Simulation summary

According to GW (G0W0 from LDA), CdZnS2 [P3m1] has a calculated smallest direct gap of 2.329 eV.

According to HSE06, orthorhombic CaCl2 [Pnnm] (-1% biaxial strain in the (100) plane) has a calculated smallest direct gap of 6.997 eV. Measurements on unstrained CaCl2 (Pnnm) find a band gap of 10.5 eV (single crystal, XPS and quantum yield).

According to HSE06@PBE, a sheet of GaIn₃Se₃S (-0.75% biaxial strain in its plane) has a calculated smallest direct gap of 2.673 eV.

At the PBE0 level, barium ditelluride [I4/mcm, tetragonal] (-1% biaxial strain in the (001) plane) shows a calculated smallest direct gap of 2.290 eV.

At the PBEsol level, ScIn2BN4 [Pm] shows a calculated smallest direct gap of 0.900 eV.

According to HSE06, TiSn3O8 [Immm] has a calculated smallest direct gap of 3.389 eV.

According to revPBE, cubic cadmium fluoride (on the lattice of CaF2) has a calculated smallest direct gap of 3.436 eV. Measurements on unstrained CdF2 (Fm-3m) find a smallest direct gap of 8.4 eV.

According to WC, sphalerite (zinc sulfide) has a calculated smallest direct gap of 2.047 eV. Experimentally, ZnS (F-43m) has a band gap of 3.7 eV (zinc blende).

According to r2SCAN0, K6AuCuO2 [P-6m2] has a calculated smallest direct gap of 2.803 eV.

According to LDA, Si₂GeO₆ [C222, orthorhombic] (+2% biaxial strain in the (010) plane) has a calculated smallest direct gap of 4.393 eV.

According to HSE06@PBE, lithium calcium germanate [I4̄2m, tetragonal] (-0.5% biaxial strain in the (001) plane) has a calculated smallest direct gap of 6.216 eV.

At the PBEsol0 level, potassium niobate [Amm2, orthorhombic] (started as Pm) shows a calculated smallest direct gap of 5.045 eV.

At the LDA level, AlSc₂InS₆ [R3, rhombohedral] shows a calculated smallest direct gap of 1.330 eV.

According to GW (G0W0 from PBE), ordered Ge₀.₅Si₀.₅O₂ [Cmmm, orthorhombic] (-1% biaxial strain in the (001) plane) has a calculated smallest direct gap of 5.548 eV.

At the PBE+D2 level, CrMoO₅S [Pm, monoclinic] (-1.5% biaxial strain in the (001) plane) shows a calculated smallest direct gap of 1.215 eV.

According to PBEsol, Ga₂InLuO₆ [R3, rhombohedral] has a calculated smallest direct gap of 2.708 eV.

According to HSE06, titanium disulfide [P3̄m1, trigonal] (on the lattice of SnS2) has a calculated smallest direct gap of 1.085 eV.

According to PBE+D4, GaBNAs [P-6m2] (at 0.5 GPa) (remark: doubtful: the gap is so narrow that the bands may be crossed or inverted) has a calculated smallest direct gap of 0.284 eV.

According to r2SCAN0, SbGaS₂Te [Imm2, orthorhombic] has a calculated smallest direct gap of 1.070 eV.

At the GLLB-SC level, Ge5SiN8 [R-3m] shows a calculated smallest direct gap of 3.875 eV.

At the PBEsol level, ordered Zr₀.₅Ti₀.₅S₂ [P2₁/m, monoclinic] shows a calculated smallest direct gap of 0.416 eV.

According to LDA, SrPbBr4 [P4/nmm] has a calculated smallest direct gap of 2.685 eV.

According to PBE, Zr₃Si₃N₈ [P6̄, hexagonal] has a calculated smallest direct gap of 2.131 eV.

According to GW (G0W0 from PBE), hawleyite (cadmium sulfide) (-3% biaxial strain in the (001) plane) has a calculated smallest direct gap of 1.900 eV. Measurements on unstrained CdS (F-43m) find a band gap of 2.5 eV.

At the PBEsol level, Be₄TeO₇ [F4̄3m, cubic] shows a calculated smallest direct gap of 1.411 eV.

According to PBEsol, α-silicon nitride (-0.8% uniaxial strain along [0001]) has a calculated smallest direct gap of 4.498 eV. In the lab, unstrained Si3N4 (P31c) shows an optical gap of 5.6 eV (powder, diffuse reflectance edge).

According to r2SCAN+D4, calcite (calcium carbonate) (+1.6% biaxial strain in the (0001) plane, other dimensions held) has a calculated smallest direct gap of 5.838 eV.

According to r²SCAN, ordered Mg₀.₅Zn₀.₅O [P3m1, trigonal] (+3% biaxial strain in the (0001) plane, other dimensions held) has a calculated smallest direct gap of 2.193 eV. When Mg0.5Zn0.5O (alloy, P63mc) is measured, the band gap is 4.5 eV (film).

At the GLLB-SC level, a sheet of Ge₂SiP₃ (+3% biaxial strain in its plane) shows a calculated smallest direct gap of 2.467 eV.

At the PBEsol level, AlIn₂Sc₃N₆ [P3m1, trigonal] (+1.5% biaxial strain in the (0001) plane, other dimensions held) shows a calculated smallest direct gap of 1.263 eV.

According to r²SCAN, ordered Cd₀.₂₅Mg₀.₇₅O [Cm, monoclinic] (+5.4% shear strain between [010] and [001]) has a calculated smallest direct gap of 2.266 eV.

At the PBE0@PBE level, demicheleite-(Cl) (bismuth sulfochloride) [Pnma, orthorhombic] (+3% biaxial strain in the (001) plane, other dimensions held) shows a calculated smallest direct gap of 3.191 eV. In the lab, unstrained BiSCl (Pnma) shows a band gap of 1.89 eV (experimental value quoted from Springer Materials).